We ran r2SCAN+rVV10 on Pr2Pd6B [Fm-3m] and found that its atomic volume is 17 A^3/atom.
When ATH [Cc] is calculated with r2SCAN+rVV10, the atomic volume is 7 A^3/atom. When Al(OH)3 (P21/c) is measured, the volume is 7.54 Å³/atom (diffraction).